Calculations on the (001) surface of Th2CeO6 in Immm (17.5 Å film) with GGA-PBEsol yield a theoretical band-gap energy of 1.8 eV. With HSE06@PBE, we obtain for K2PdO2 in Immm a theoretical band-gap energy of 3.2 eV. With PBE+rVV10L, we obtain for a 2D sheet of rhombohedral Bi2Te3 (bismuth(III) telluride) in No. 166 (layer count 2) a theoretical band-gap energy of 0.5 eV. As measured, Bi2Te3 (rhombohedral tetradymite, R-3m) has a band gap of 0.14 eV (film, 10 layers, 300 K, ARPES). Calculations on a 2D sheet of ε-molybdic oxide (layer count 3) with HSEsol yield a theoretical band-gap energy of 3.2 eV. In the lab, bulk MoO3 (α) shows a band gap of 3.0 eV (approximate, reported values vary from 2.7 to 3.2 eV). Calculations on a 2D sheet of rhombohedral CeZrO2S2 in No. 160 (1 layer thick) with DFT-LDA yield a theoretical band-gap energy of 0.9 eV. Calculations on the (0001) surface of Mg3P2 in P-3m1 (13.0 Å film) with LAK yield a theoretical band-gap energy of 2.4 eV. When bulk Mg3P2 (Ia-3) is measured, the band gap is 1.6 eV (approximate value). Calculations on ZrO2 in P42/nmc with r²SCAN yield a theoretical band-gap energy of 4.6 eV. As measured, it has a band gap of 5.8 eV (tetragonal). Calculations on monoclinic CSi11 in No. 5 with HSE06@PBE yield a theoretical band-gap energy of 0.9 eV. With HSE, we obtain for a 2D sheet of In3Ga3Se2STe3 a theoretical band-gap energy of 1.1 eV. Calculations on a sheet of SnO in Pnma (3 layers) with optB88-vdW yield a theoretical band-gap energy of 1.9 eV. Experimentally, SnO (P4/nmm) has an optical gap of 4.2 eV (nanostructure, 1 layer, electron energy-loss onset). Calculations on orthorhombic PbSiGeC in No. 24 with GGA-PBE yield a theoretical band-gap energy of 0.0 eV. Calculations on a (10-10)-oriented surface of hexagonal ZrSiC2 in No. 186 (14.2 Å slab) with PBE0@PBE yield a theoretical band-gap energy of 1.3 eV. With GGA-PBE, we obtain for a (0001)-oriented film of In (indium) (thickness of about 8 Å, with substitution of the outermost In by Ag) a theoretical band-gap energy of 0.0 eV. Calculations on a (0001)-oriented surface of β-silicon nitride (5.8 Å slab) with HSE06@PBE yield a theoretical band-gap energy of 3.7 eV. As measured, bulk Si3N4 (γ, spinel, Fd-3m) has a band gap of 5.05 eV. Calculations on tetragonal ordered In0.5Ga0.5N in No. 115 with GGA-PBEsol yield a theoretical band-gap energy of 0.3 eV. Measurements on In0.5Ga0.5N (alloy, wurtzite, P63mc) find a band gap of 1.75 eV (film, 295 K, optical absorption). Calculations on a (100)-oriented surface of monoclinic ordered NaCl0.6Br0.4 in No. 12 (13.6 Å slab) with GGA-PBEsol yield a theoretical band-gap energy of 4.4 eV. With HSE, we obtain for the (010) surface of AgCuS in Cmcm (6.7 Å film) a theoretical band-gap energy of 1.5 eV. Experimentally, bulk AgCuS (room-temperature orthorhombic (beta), Cmc21) has a band gap of 0.9 eV (optical diffuse reflectance). Calculations on the (100) surface of YCo2Ge2 in I4/mmm (7.8 Å film) with GGA-PBE yield a theoretical band-gap energy of 0.0 eV. Calculations on a (001)-oriented surface of orthorhombic Cs3HF2 in No. 71 (19.2 Å slab) with HSE06@PBE yield a theoretical band-gap energy of 3.0 eV. Calculations on a (100)-oriented surface of tetragonal Ga3As2P in No. 119 (4.0 Å slab) with GGA-PBEsol yield a theoretical band-gap energy of 1.5 eV. Calculations on a (100)-oriented surface of monoclinic Al6P3Sb2As in No. 5 (6.1 Å slab) with GGA-PBEsol yield a theoretical band-gap energy of 0.3 eV. Calculations on a (100)-oriented surface of monoclinic CoPdSi2 (cobalt palladium silicide) in No. 4 (9.2 Å slab) with GGA-PBE yield a theoretical band-gap energy of 0.0 eV. With HSE06@PBE, we obtain for GaN (gallium(III) nitride) a theoretical band-gap energy of 2.9 eV. When GaN (P63mc) is measured, the band gap is 3.34 eV. With HSE03, we obtain for rhombohedral BaTiO3 in R3m a theoretical band-gap energy of 3.8 eV. Measurements on BaTiO3 (tetragonal, P4mm) find a band gap of 3.2 eV. Calculations on the (001) surface of alpha-cristobalite SiO2 in P41212 (10.6 Å film) with HSE06@PBE yield a theoretical band-gap energy of 5.6 eV. Measurements on bulk SiO2 (phase not stated) find a band gap of 9.0 eV (300 K). With GGA-PBE, we obtain for monoclinic CdIn2 intermetallic in No. 12 a theoretical band-gap energy of 0.0 eV. Calculations on trigonal ordered WTe1.5Se0.5 in No. 156 with HSE06@PBE yield a theoretical band-gap energy of 1.1 eV. Calculations on Al4PSb2As in I-4 with HSE06@PBE yield a theoretical band-gap energy of 1.8 eV. With HSE, we obtain for a 2D sheet of Sb3AsN4 a theoretical band-gap energy of 2.5 eV. With DFT-LDA, we obtain for a (110)-oriented surface of CuAu-type MgIn (13.9 Å slab) a theoretical band-gap energy of 0.0 eV. With revTPSS, we obtain for a 2D sheet of Al4PN3 a theoretical band-gap energy of 1.9 eV. With GGA-PBEsol, we obtain for tetragonal KNa3In2Al2 intermetallic in No. 115 a theoretical band-gap energy of 0.0 eV.